DFT results

Within HSE06 hybrid DFT, Ca4Ti3O10 (space group I4/mmm) (at 10 GPa) is found to have a lattice constant a of 3.776 Å, a lattice constant c of 26.69 Å, a density of 4.047 g/cm³, a mean distance to the nearest neighbour of 2.015 Å, a shortest distance from Ti to its first shell of neighbours of 1.888 Å and a longest distance from Ti to its first shell of neighbours of 1.933 Å.
Within HSE06 hybrid DFT, MgAu2CoC (space group P4/mmm) is found to have a calculated band gap of 0.00 eV.
Sn3Ge3STe5 (space group Cm) was studied in r2SCAN meta-GGA, where its hole mass (harmonic mean over directions) equals 0.241 m_e.
Within GW (G0W0@PBEsol), PbMgS2 (space group P3m1) (at 8 GPa) is found to have a calculated smallest direct gap of 1.687 eV.
Within PET-OMAD-S (machine-learned potential), Al2B2P3N (space group P3m1) is found to have a lowest optical phonon at the zone centre (negative if imaginary) of 108.6 cm⁻¹.
VReFe4 (space group F-43m) (+2% biaxial (001) strain at constant perpendicular cell length) was studied in DFT-LDA, where its density of states within about 0.2 eV of the Fermi level equals 1.356 states/eV per atom, its spin polarisation near the Fermi level equals 27.10 %, its largest spin moment on one atom equals 0.910 μB, its magnetocrystalline anisotropy (positive for an easy axis) equals -0.003 meV/atom, its magnetocrystalline anisotropy per volume (positive for an easy axis) equals -0.035 MJ/m³ and its orbital moment of the most magnetic element equals 0.027 μB.
Within r2SCAN+rVV10+SOC, iron(III) bromide (space group R-3) is found to have a net moment of 0.00 μB per atom.
Within r2SCAN meta-GGA, Ag2SnGeSi2P6 (space group P1) (P1 ordering, 50% unlike pairs) is found to have an energy of formation of -0.08 eV per atom.
GaAlPAs (space group Pmm2) was studied in QSGW, where its calculated smallest direct gap equals 2.360 eV and its median energy of the optical transitions equals 5.364 eV.
YScSe (space group P4/nmm) (+1.6% biaxial strain in the (001) plane) was studied in r2SCAN meta-GGA, where its strain normal to the (001) plane equals -0.934 %.
Within BLYP+D3(BJ), C9H6AuClN3PS3 (space group P-1) (at 4 GPa) is found to have a calculated smallest direct gap of 2.789 eV.
Within HSE06 hybrid DFT, NbMoAl6 (space group P4/mmm) is found to have an energy of formation of -0.41 eV per atom.
K2CuAuBr6 (space group I4/mmm) was studied in HSE06 hybrid DFT, where its calculated smallest direct gap equals 0.829 eV.
Within PET-OMat-S (machine-learned potential), ScGa2YN4 (space group Pmm2) is found to have an energy of formation of -0.93 eV per atom.
Fe7Co2Al3 (space group C2/m) was studied in DFT (PBEsol), where its density of states within about 0.4 eV of the Fermi level equals 0.832 states/eV per atom, its spin polarisation near the Fermi level equals -15.03 %, its largest spin moment on one atom equals 2.483 μB and its energy relative to the Immm order with 67% unlike pairs equals -81.09 meV/atom.
Within PET-OMat-S (machine-learned potential), GaInAl2N4 (space group C2/m) is found to have a shear modulus (Hill average) of 125.7 GPa, a Young's modulus (Hill average) of 313.9 GPa, a Poisson's ratio (Hill average) of 0.249, a longitudinal speed of sound in a polycrystal of 7.813 km/s, a transverse speed of sound in a polycrystal of 4.516 km/s and an elastic Debye temperature of 694.5 K.
Within OFR2, CoV (space group Pm-3m) is found to have a calculated band gap of 0.00 eV.
Within r2SCAN meta-GGA, Cu3In2Bi (space group Amm2) (at 5 GPa) is found to have a density of states within about 0.2 eV of the Fermi level of 0.315 states/eV per atom.
Within r2SCAN+D3(BJ), 1T''-vanadium ditelluride (-1% biaxial strain parallel to (010)) is found to have a longest distance from V to its first shell of neighbours of 2.768 Å and a strain normal to the (010) plane of 0.472 %.
BaVAsO6 (space group P-31c) was studied in HSE06 hybrid DFT, where its calculated band gap equals 2.99 eV.
ScZrTaO6 (space group P-31c) (in the ScTiTaO6 lattice) was studied in DD-r2SCANH, where its calculated smallest direct gap equals 5.976 eV.
C4H5N3O2 (space group P1) was studied in r2SCAN+D3(BJ), where its hole mass (harmonic mean over directions) equals 1.596 m_e.
arsenic dioxide (space group C2/m) was studied in r2SCAN+D3(BJ), where its volume equals 12.4 Å³ per atom. As measured, AsO2 (Pnma) has a volume of 13.63 Å³/atom (diffraction).
Ba2LaTaO6 (space group P21/c) (+4.5% shear, axes [001] and [010]) was studied in HSE06 hybrid DFT, where its calculated band gap equals 5.01 eV.
MgBi2O4 (space group C2/m) (on the lattice of CdBi2O4) was studied in HSE06 hybrid DFT, where its calculated band gap equals 2.66 eV.
Lu4CO3 (space group Cmmm) (-4.5% biaxial strain parallel to (001)) was studied in r2SCAN meta-GGA, where its volume equals 12.5 Å³ per atom.
Within MACE-MPA-0 (machine-learned potential), RhSnTe (space group P21/c) (+3% biaxial strain parallel to (010)) is found to have a volume of 23.8 Å³ per atom.
Within vdW-DF3-opt2, AlSbSe2Te (space group P3m1) is found to have a density of states within about 0.2 eV of the Fermi level of 0.040 states/eV per atom.
Within SCAN+rVV10, Ba6Ni5S15 (space group R32) is found to have a density of states within about 0.4 eV of the Fermi level of 0.565 states/eV per atom.
CdMgSeTe (space group R3m) was studied in r2SCAN meta-GGA, where its calculated smallest direct gap equals 1.532 eV.
Within TASK, C8H7BrS2 (space group P-1) (remark: doubtful) is found to have a hole mass (harmonic mean over directions) of 2.702 m_e.
C14H18Br2At2N2 (space group P-1) (at 1.5 GPa) was studied in N12, where its calculated band gap equals 2.18 eV.